tetragonal TlLaMoO5 (space group P4/nmm, no. 129), under an applied pressure of 3 GPa by HSE06@PBE → theoretical band gap 4.28 eV
Ni4GeSi3 (space group Pm), +1.5% uniaxial strain along [100] by rSCAN → density of states within about 0.2 eV of the Fermi level 0.294 states/eV per atom
CuAu-ordered GaAs0.5Sb0.5 by LDA → volume 25.0 Å³/atom
monoclinic Fe4PtNi3 (space group C2/m, no. 12) by vdW-DF-C09 → density of states within about 0.2 eV of the Fermi level 0.611 states/eV per atom, spin polarisation near the Fermi level -38.57 %, largest spin moment on one atom 2.647 μB
orthorhombic WTiC (space group Pna2_1, no. 33), (001) plane strained biaxially by +1.5% by MACE-MPA-0 (machine-learned potential) → volume 12.9 Å³/atom
rhombohedral Sb (space group R-3m, no. 166) by PBE+D3 → volume 31.4 Å³/atom; vs experiment: volume 29.99 Å³/atom (78 K, diffraction)
monoclinic Cs2HfS3 (space group P2_1/m, no. 11) by SevenNet-l3i5 (machine-learned potential) → volume 30.4 Å³/atom
orthorhombic ordered LaSi0.5Ge0.5 (space group Pmn2_1, no. 31) by LDA → density 6.342 g/cm³, mean distance to the nearest neighbour 2.823 Å, lattice constant a 3.986 Å, lattice constant b 8.338 Å, lattice constant c 5.964 Å, mean distance from the La site to its 7 nearest neighbours 3.161 Å
trigonal In2GaP3 (space group P3m1, no. 156) by r2SCAN → elastic Debye temperature 337.7 K
W2Ta2S3Se5 (space group P3m1), on the lattice of W2Ti2S3Se5 by PBE+D3(BJ) → mean distance to the nearest neighbour 2.499 Å, mean distance from the Ta site to its 6 nearest neighbours 2.517 Å
orthorhombic ordered Hf0.5Ti0.5N (space group Pmmn, no. 59) by r2SCAN → density of states within about 0.2 eV of the Fermi level 0.316 states/eV per atom
HfTi5C3N3 (space group Cm) by rSCAN (remark: doubtful: it includes the strain energy of another functional's geometry) → formation energy -1.55 eV/atom
orthorhombic CaMgNH (space group Imma, no. 74) by PET-OMat-S (machine-learned potential) → energy relative to the I-4m2 order -93.97 meV/atom
cubic K2MoCl6 (space group Fm-3m, no. 225), (111) plane strained biaxially by +2.25% by PBE → density of states within about 0.2 eV of the Fermi level 0.577 states/eV per atom, spin polarisation near the Fermi level 100 %, largest spin moment on one atom 1.695 μB
orthorhombic Ge2Si (space group Imm2, no. 44), under an applied pressure of 4 GPa by GW (G0W0 from PBEsol) → theoretical smallest direct gap 1.457 eV
rhombohedral NaLaTe2 (space group R-3m, no. 166) by LDA → volume 32.6 Å³/atom
ZrMoN2 (space group P-3m1), -1.5% biaxial strain in the (0001) plane by PET-OMAD-S (machine-learned potential) → volume 10.6 Å³/atom
hexagonal TaSe2 (space group P6_3/mmc, no. 194), under an applied pressure of 1 GPa by optB88-vdW → theoretical band gap 0.00 eV; vs experiment: TaSe2 (2H, P63/mmc) at ambient pressure: band gap 0 eV (a metal, no gap)
orthorhombic CrTaO4 (space group Cmmm, no. 65), (001) plane strained biaxially by -3% by PBEsol → net magnetic moment 0.50 μB/atom
cubic Fe3O4 (space group Fd-3m, no. 227) by PBE (remark: not the ground state) → net magnetic moment 0.86 μB/atom; vs experiment: saturation moment per atom 0.583 μB (inverse spinel)
tetragonal Cu3Cl2Br (space group I4/mmm, no. 139) by PET-OMAD-S (machine-learned potential) → formation energy -0.21 eV/atom
GeSi3O8 (space group Immm) by rigid-ion Morse (force field) (remark: without LO-TO splitting) → highest zone-center phonon frequency 1035 cm-1
tetragonal ThIn4C4 (space group I4/m, no. 87) by r2SCAN → volume 16.4 Å³/atom
monoclinic BaAl2HfO6 (space group P2_1/m, no. 11) by MACE-MPA-0 (machine-learned potential) → bulk modulus 71 GPa
PbTi2ZrO6 (space group P4/mmm) by PBE+rVV10L → density of states within about 0.2 eV of the Fermi level 0.494 states/eV per atom, spin polarisation near the Fermi level 37.48 %, largest spin moment on one atom 0.678 μB
orthorhombic BC2N (space group P222_1, no. 17), -2.4% biaxial strain in (010), no Poisson relaxation by PBE0 (remark: doubtful: it includes the strain energy of another functional's geometry) → energy relative to the unstrained cell 16.42 meV/atom
monoclinic Li5MnCo4O10 (space group C2/m, no. 12) by r2SCAN → largest spin moment on one atom 3.660 μB
hexagonal HfC (space group P6_3mc, no. 186) by PBEsol → volume 15.5 Å³/atom
tetragonal Sr2ZrTiO6 (space group P4/mcc, no. 124), (001) plane strained biaxially by +2% by PBE → theoretical smallest direct gap 2.570 eV
tetragonal Ba2SrTi3O9 (space group P4/mmm, no. 123), -1% axial strain in the [001] direction by HSE06 → theoretical smallest direct gap 3.329 eV
monoclinic ordered Si0.25Ge1.75Mo (space group Pm, no. 6), (001) plane strained biaxially by +3% by r2SCAN → volume 16.2 Å³/atom
monoclinic CdSnGe2O7 (space group C2, no. 5), (001) plane strained biaxially by -2.4% by HSE06@PBE → theoretical band gap 3.72 eV